| crystal | space group | system | functional | remark | result | measured |
|---|---|---|---|---|---|---|
| C<sub>14</sub>H<sub>14</sub>N<sub>4</sub>O<sub>4</sub> | P-1, no. 2 | at 1 GPa | PET-MAD-S 1.6+D3(BJ) (machine-learned potential) | - | average volume per atom 8.6 Å³ per atom | C14H14N4O4 (P-1) at ambient pressure: volume = 9.93 Å³/atom (298 K, diffraction) |
| RbKNaSb | P63mc | - | LC-ωPBE | - | calculated direct band gap 4.793 eV | - |
| KTaO3 | Pm-3m | -1% biaxial strain in the (110) plane | r2SCAN-L | - | strain energy per atom 3.765 meV atom⁻¹; direction-averaged in-plane stress σ<sub>ip</sub> (positive for tension) -4.257 GPa | - |
| C18H8N4O2 | C2/m | at 1 GPa | HSE06+D3(BJ) | doubtful | electron band mass 1.29 m0 | - |
| Ta3Ir2 | P4/mmm | - | HSE | - | calculated E<sub>g</sub> 0.00 eV | - |
| Al<sub>2</sub>Pt<sub>2</sub>LaLi | P-3m1, no. 164 | - | GGA-PBEsol | - | average volume per atom 18.5 Å³ per atom | - |
| NiVHf<sub>2</sub>Si<sub>4</sub> | Pmm2, no. 25 | - | LDA | - | density of states within about 0.2 eV of the Fermi energy 0.533 states/eV per atom | - |
| C<sub>22</sub>H<sub>18</sub>B<sub>2</sub> | P2<sub>1</sub>/c, no. 14 | at 8 GPa | HSE06+D3 | - | lattice parameter along the a axis 3.459 angstrom; b-axis lattice constant 9.655 angstrom; unit-cell parameter c 17.80 angstrom; ρ 1.701 g/cc; avg. NN distance r<sub>NN</sub> 1.159 angstrom; minimum first-shell coordination distance d<sub>min</sub> of H 1.074 angstrom | - |
| ZrFeCo4 | F-43m | -2.4% biaxial strain in the (001) plane | r²SCAN | - | calculated E<sub>g</sub> 0.00 eV | - |
| Al<sub>2</sub>CoPd<sub>6</sub> | Fmmm, no. 69 | - | SevenNet-0 (machine-learned potential) | doubtful: it relaxed to a cell whose proportions differ from the given one's by over 8% | lowest zone-centre optic mode frequency (negative when imaginary) 41.67 cm^-1 | - |
| GaSr<sub>4</sub>Si<sub>3</sub> | Pmm2, no. 25 | +1% uniaxial strain along [001] | MS-B86bl | - | density of states within about 0.2 eV of the Fermi energy 0.290 states/eV per atom | - |
| B<sub>5</sub>P<sub>2</sub>Bi<sub>2</sub>Sb | R3m, no. 160 | - | HSE | - | calculated E<sub>g</sub> 0.65 eV | - |
| SnRhTe | P2<sub>1</sub>/c, no. 14 | at 1 GPa | HSE | - | maximum distance from Rh to its first-shell neighbors 2.680 angstrom; relative volume change -0.905 % | - |
| AuUSb<sub>2</sub> | P4/nmm, no. 129 | - | HSEsol | - | net magnetization 0.00 Bohr magnetons per atom | saturation moment per atom = 0.2 μB (1.9 K, spontaneous magnetization) |
| mercuric sulfide | R3m, no. 160 | - | GGA-PBEsol | - | bulk modulus B<sub>0</sub> 60 GPa | HgS (cinnabar, P3121): bulk modulus = 19.4 GPa (powder, compressibility data) |
| Sn<sub>2</sub>Rh<sub>3</sub>Ba | P6/mmm, no. 191 | -2% biaxial strain in the (11-20) plane | GGA-PBEsol | - | average volume per atom 20.1 Å³ per atom | - |